{"compound": "Cs2LaPuSe4", "space_group": "P2/m", "method": "HSE06", "theoretical lowest direct bandgap [eV]": 2.08}
{"compound": "ordered PbTe0.5Se0.5", "space_group": "R-3m", "method": "r2SCAN+rVV10", "theoretical lowest direct bandgap [eV]": 0.80, "theoretical band gap with SOC [eV]": 0.09, "observed": "PbTe0.5Se0.5 (alloy, Fm-3m): band gap = 0.3 eV (300 K, optical gap)"}
{"compound": "Y2AtCl2", "space_group": "C2/m", "method": "r2SCAN+rVV10", "theoretical lowest direct bandgap [eV]": 0.94, "theoretical band gap with SOC [eV]": 0.80, "theoretical smallest same-k valence-to-conduction gap with SOC [eV]": 0.93}
{"compound": "CeY3(BO3)4", "space_group": "R32", "method": "HSE06", "theoretical lowest direct bandgap [eV]": 4.78}